Calculated properties

formula, symmetry, theory, bulk modulus [GPa], measured
AuK₂As, "Cmcm, No. 63", r²SCAN, 23, -
CaC₂, "R-3m, No. 166", r2SCAN+rVV10, 76, "CaC2 (CaC2-I, tetragonal, I4/mmm): bulk modulus 62 GPa (powder, in situ high-pressure XRD)"
La₄Si₃, "I-43d, No. 220", r2SCAN+rVV10, 54, -
H₄O₁₀USe₂, "P2₁/c, No. 14", r2SCAN+D4, 19, -
ordered In₁.₅Ga₀.₅S₃, "I4₁/amd, No. 141", r2SCAN+rVV10, 62, -
Co₂P₂O₇, "P2₁/c, No. 14", r2SCAN+U, 120, -
AlNiCo₃Si₃, "P1, No. 1", r²SCAN, 223, -
ThZnAsN, P4/nmm, r²SCAN, 83, -
Ti₂₃CrO₄₈, "P1, No. 1", r2SCAN+U, 197, -
Eu3Zn2Sb4, C2/m, r2SCAN+rVV10, 46, -
Hf₂ScRbSe₆, "P-31m, No. 162", r²SCAN, 24, -
Sn₃InPt₄, "P6₃/mmc, No. 194", r²SCAN, 142, -
Ga₄CoK, "Pmma, No. 51", r2SCAN+rVV10, 39, -
Nb2C, Pbcn, r²SCAN, 248, -
Pd₈Fe, "Immm, No. 71", r²SCAN, 185, -
SrZn2(AsO4)2, P21/c, r²SCAN, 63, -
perovskite NiLaO₃, "R-3c, No. 167", r²SCAN, 187, "bulk modulus 188 GPa (powder, room-temperature measurement)"
Ni3Co2O6, C2/m, r2SCAN+U, 180, -
CuInMo3I8, P-1, r2SCAN+rVV10, 17, -
CuSbF6, Fm-3m, r²SCAN, 61, -
BiZn8Co15S32, R-3m, r²SCAN, 109, -
ZrSn3O8, Pmmm, r²SCAN, 208, -
Hf₂Ca₃O₇, "Cmc2₁, No. 36", r²SCAN, 150, -
Nb₇O₈, "Cmmm, No. 65", r²SCAN, 231, -